Calculated properties

| crystal | space group | case | theory | result | experiment |
|---|---|---|---|---|---|
| B2 FeAl | - | uniaxial [110] strain of +2% | DFT (r2SCAN) | V/N 11.6 Å3/atom | unstrained FeAl (Pm-3m): volume 12.32 Å³/atom (diffraction) |
| Au3 Li7 | C2/m | - | DFT (PBEsol) | bulk modulus K 41 GPa | - |
| Al1 Co2 Ni1 | Fm-3m | - | SCAN | near-Fermi-level density of states (DOS, window half-width ≈ 0.2 eV) 0.325 states/eV per atom; ⟨vF⟩ 5.072 10⁵ m/s; spin polarization near the Fermi level 20.94 %; highest spin moment of any atom 1.243 μ_B | - |
| Al3 Rh5 | Cmmm | under biaxial strain of +1% in the (001) plane | DFT-LDA | computed band gap 0.00 eV | - |